Simulation summary

[DD-r2SCANH with spin-orbit coupling] Cs2LiScI6 in Fm-3m, cubic: calculated energy band gap = 4.0 eV
[r²SCAN] Li4ReO5 in I4/m: calculated energy band gap = 0.0 eV
[r2SCAN+U+rVV10] NaMnF4 in C2/c: calculated energy band gap = 2.9 eV
[HSE06] RbRe3Br10 in C2/m, monoclinic: calculated energy band gap = 1.5 eV
[DD-r2SCANH with spin-orbit coupling] RhOF in P21/c: calculated energy band gap = 1.7 eV
[HSE06] Rb2In3 in I4/mmm: calculated energy band gap = 0.5 eV
[GW (G0W0 from r2SCAN)] CsCl-type RbBr in Pm-3m, cubic: calculated energy band gap = 7.1 eV [measured: RbBr (Fm-3m): band gap 7.2 eV]
[HSE06] NaBiHf2O6 in R3, rhombohedral: calculated energy band gap = 4.3 eV
[r²SCAN] YReMn in Imma, orthorhombic: calculated energy band gap = 0.0 eV
[an optimally tuned hybrid] AlPO4 in Fddd: calculated energy band gap = 10.7 eV [measured: AlPO4 (phase not stated): optical gap 8.1 eV]
[r2SCAN+rVV10] MgZn2BeTe4 in Pmn2_1, orthorhombic: calculated energy band gap = 2.3 eV
[HSE06] CaAgSb in Pnma, orthorhombic: calculated energy band gap = 0.4 eV
[HSE06] Cs3CuAu2Sb2 in C2/m, monoclinic: calculated energy band gap = 1.8 eV
[DD-r2SCANH with spin-orbit coupling] CoSbS in P2_13, cubic: calculated energy band gap = 1.0 eV [measured: CoSbS (pararammelsbergite type, Pbca): band gap 0.5 eV (thermal gap, from data above 600 K, resistivity vs temperature)]
[HSE06] Li2InGaSn2 in P-4m2: calculated energy band gap = 0.0 eV
[r2SCANh] alpha-ZnAl2S4: calculated energy band gap = 3.5 eV [measured: band gap 3.42 eV (spinel)]